Computed values

formula & symmetry & system & functional & computed direct band gap [eV] & expt. \\
\hline
WZ InP & - & - & GLLB-SC & 1.551 & InP (P63mc): band gap 1.42 eV (nanostructure, 300 K, photoluminescence) \\
ordered Ba$_{0.5}$Sr$_{0.5}$TiO$_{3}$ & #160 & - & PBE & 2.150 & Ba0.5Sr0.5TiO3 (alloy, Pm-3m): smallest direct gap 3.96 eV (film, optical transmittance) \\
lutetium aluminum oxide Lu$_{3}$AlO$_{6}$ & #6 & - & HSE06@PBE & 3.845 & - \\
In$_{2}$GaPAs$_{2}$ & #115 & biaxial ε$_{∥}$ = +2%, (001) plane & r²SCAN & 0.487 & - \\